Computed values

VOCl [Pmmn], -2.4% biaxial strain in the (001) plane, other dimensions held / LAK / maximum atom-resolved spin moment 1.860 μB; vs experimental value: unstrained VOCl (Pmmn): ordered moment 1.3 μB (for V, 2 K, neutron powder diffraction)
cubic BaO3Ti [Pm-3m], using the PbTiO3 cell parameters / HSE06 / calculated band-gap energy 3.21 eV; vs experimental value: unstrained BaO3Ti (Pm-3m): band gap 3.41 eV (thermal gap from high-temperature equilibrium conductivity (above 600 C), conductivity minimum vs PO2)
In3AlSb2As2 [C2] / GGA-PBEsol (remark: without LO-TO splitting) / highest Γ-point phonon frequency 331 cm⁻¹
InAl3O6 [R3], +1.6% biaxial strain in the (0001) plane / GGA-PBE (remark: doubtful) / directionally averaged hole effective mass (harmonic mean) 2.872 m0
Rb3Cr2O2F7 [C2/c] / PBE+U / maximum atom-resolved spin moment 2.160 μB
Si6TaTiV [P2] / AM05 / D(E) averaged from about 0.2 eV below to about 0.2 eV above EF 0.290 states/eV per atom
AgKTe [P4/nmm] / GGA-PBEsol / lattice parameter a 4.720 Å / c 7.880 Å / mass density 5.195 g/cm3 / mean nearest-neighbour distance 3.080 Å / shortest Te–neighbor distance in the first coordination shell 2.887 Å / maximum distance from Te to its first-shell neighbors 2.887 Å
Ir2Si2Th [P4/nmm], (001) in-plane biaxial strain of +3% / SevenNet-0 (machine-learned potential) / volume 18.0 Å³ per atom
AgRb5Te3 [P-62m] / PET-OMat-S (machine-learned potential) / lowest zone-centre optic mode frequency (negative when imaginary) 16.12 cm⁻¹
ordered Sc0.25Al0.75N [Cm], Cm ordering, 46% unlike pairs / PET-OMAD-S (machine-learned potential) / volume 11.3 Å³ per atom
tetragonal IrV / WC / D(E) averaged from about 0.2 eV below to about 0.2 eV above EF 1.071 states/eV per atom / average Fermi velocity 4.523 10⁵ m/s
ordered SnSe0.25Te0.75 [P4/mmm] / PET-OMat-S (machine-learned potential) / elastic modulus C44 9.85 GPa / Poisson's ratio νH in the Hill approximation 0.278 / longitudinal sound speed in the polycrystalline material 3.269 km/s / aggregate shear-wave velocity VS 1.812 km/s / Debye temperature from elastic constants 189.9 K
AlN2P [Pmma] / rev-vdW-DF2 / volume 11.7 Å³ per atom
Mg2ZrTiO6 [I4mm] / r²SCAN / lowest zone-centre optic mode frequency (negative when imaginary) -155.1 cm⁻¹
MoS4V [P-6m2], -1% [1-100] uniaxial strain / rev-vdW-DF2 / net magnetic moment μ 0.11 Bohr magnetons per atom
Mo2Nb2S5Se3, 2D form, under an in-plane biaxial strain of +1% / GGA-PBE / D(E) averaged from about 0.2 eV below to about 0.2 eV above EF 0.545 states/eV per atom / strain-induced change in total energy 2.160 meV per atom / average in-plane stress σ2D (+ tensile, − compressive) 1.289 N/m